DFT results

Formula & Space group & System & Functional & Remark & Result & experimental value \\
\hline
BaAl2S4 (barium aluminum sulfide) & I422, No. 97 & - & r2SCAN & - & formation enthalpy -1.7 eV/atom & - \\
CH3Br & P2_1/c, No. 14 & - & rVV10 & doubtful & hole conductivity effective mass (directional harmonic mean) 2.972 mₑ & - \\
CaCrF6 & R-3m, No. 166 & - & r2SCAN & - & DOS within ~0.2 eV of E_F 0.549 states/eV per atom; spin polarization ratio near the Fermi energy 100 %; maximum spin magnetic moment on a single atom 2.038 μ_B & - \\
V4Mo3Co & P4/mmm, No. 123 & - & WC & - & DOS within ~0.2 eV of E_F 0.928 states/eV per atom; spin polarization ratio near the Fermi energy 19.05 %; maximum spin magnetic moment on a single atom 0.857 μ_B & - \\
Pd5Ag2Cu2Sn3 & Imm2, No. 44 & ε_[001] = -2.4%, uniaxial & PET-OMat-S (machine-learned potential) & - & strain energy per atom 1.709 meV atom⁻¹; stress along the uniaxial loading direction (positive for tension) -1.275 GPa & - \\
C12H4N2Se2 & P-1, No. 2 & - & rVV10 & - & formation enthalpy 0.2 eV/atom & - \\
LiBi & Pm-3m, No. 221 & - & LDA & - & volume 22 Å3/atom & - \\
Hf2Zr5C3N4 & R3m & at 12 GPa & r2SCAN & - & lattice parameter along the a axis 3.222 Å; c-axis length 55.24 Å; ρ_calc 9.078 g/cm^3; average nearest-neighbor distance ⟨d_NN⟩ 2.261 Å; shortest Zr nearest-neighbour distance 2.255 Å; maximum first-shell bond length around zirconium 2.328 Å & - \\
Cs2Sr2PAs & P4mm & -0.75% biaxial strain in the (001) plane & PBEsol & - & volume 38 Å3/atom & - \\
Sr2TeCl2 & R-3m & - & r2SCAN+D3(BJ) & - & volume 34 Å3/atom & - \\
Zr3NbC2N2 & R-3m, No. 166 & - & optPBE-vdW & - & volume 12 Å3/atom & - \\
NbSn2PtTe8 & P3m1 & - & rev-vdW-DF2 & - & theoretical energy band gap 0.0 eV & - \\
Ba2HfFeO6 & Fm-3m & - & rMS-RPBEl & - & magnetization M 0.2 μB/atom & - \\
ZnTiF6 & Fm-3m & at 8 GPa & HSE06 & - & theoretical minimum vertical band gap 6.614 eV & - \\
Ag2Se3 & Fdd2, No. 43 & - & PBEsol & - & formation enthalpy 0.0 eV/atom & - \\
CoAuCu4Sn6 & P-3m1, No. 164 & P = 5 GPa & HSE06 & - & DOS within ~0.4 eV of E_F 0.291 states/eV per atom & - \\
ordered Ge0.75Si0.25 & P2_1/m, No. 11 & (001)-plane biaxial strain: -2% & CHGNet 0.3.0 (machine-learned potential) & - & strain energy per atom 3.518 meV atom⁻¹; average in-plane stress (tensile positive) -1.194 GPa & - \\
CoPdPt & Imm2, No. 44 & - & PBEsol & - & DOS within ~0.2 eV of E_F 0.940 states/eV per atom; ⟨v_F⟩ 3.486 10⁵ m/s; spin polarization ratio near the Fermi energy -54.18 %; maximum spin magnetic moment on a single atom 1.971 μ_B & - \\
1T-palladium diselenide & - & ε_[0001] = +1.2%, uniaxial & PBEsol & - & volume 19 Å3/atom & unstrained PdSe2 (Pbca): volume = 21.20 Å³/atom (diffraction) \\
MnNi5 & C2/m & - & PBEsol & - & magnetization M 0.9 μB/atom & - \\
Zr5NbC5 & C2/m, No. 12 & ε_[001] = -0.75%, uniaxial & PET-OMAD-S (machine-learned potential) & - & volume 13 Å3/atom & - \\
NpO2F2 (neptunyl(VI) fluoride) & R-3m, No. 166 & +3% axial strain along [11-20] at fixed cross-section & HISS & - & theoretical energy band gap 5.4 eV & - \\
BaCo2Si & P63/mmc & - & PBEsol & doubtful & volume 19 Å3/atom & - \\
brannerite-type ZnV2O6 & C2/m & - & HSE06 & - & theoretical minimum vertical band gap 3.683 eV & smallest direct gap = 2.6 eV (powder, diffuse reflectance) \\
BaSrHfS4 & Cmmm, No. 65 & - & BLYP & doubtful & electron effective mass m* 0.26 mₑ & - \\
Cs2AuH5 & I4mm & -3% biaxial strain in the (001) plane, other dimensions held & HSE06 & - & average nearest-neighbor distance ⟨d_NN⟩ 2.035 Å; shortest Cs nearest-neighbour distance 3.080 Å; maximum first-shell bond length around cesium 3.288 Å & - \\
Zr4Co5Ag3Sn4 & P-43m, No. 215 & - & PET-OMat-S (machine-learned potential) & - & volume 17 Å3/atom & - \\
Co2PtNi3 & R-3m & - & MACE-MPA-0 (machine-learned potential) & - & isotropic shear modulus μ (Hill approximation) 93.19 GPa; E_Hill 244.0 GPa; second-order elastic constant C11 359.2 GPa; second-order elastic constant C12 162.4 GPa; second-order elastic constant C13 124.0 GPa; second-order elastic constant C33 378.3 GPa & - \\
Pb2P2O5 & Immm, No. 71 & - & r2SCAN & - & formation enthalpy -1.1 eV/atom & - \\
Ba2MnTeO6 & P4/mmm, No. 123 & P4/mmm atomic arrangement with 67% mixed pairs & r2SCAN & - & volume 14 Å3/atom & Ba2MnTeO6 (Fm-3m): volume = 13.84 Å³/atom (100 K, diffraction) \\
CsMg2Ca2As3 & Pmmm & - & PET-MAD-S 1.6 (machine-learned potential) & without LO-TO splitting & highest phonon wavenumber at q = 0 (without LO–TO splitting) 275 cm-1 & - \\
ZrSi2O6 & C222 & at 5 GPa & optB88-vdW & - & electron effective mass m* 0.58 mₑ & - \\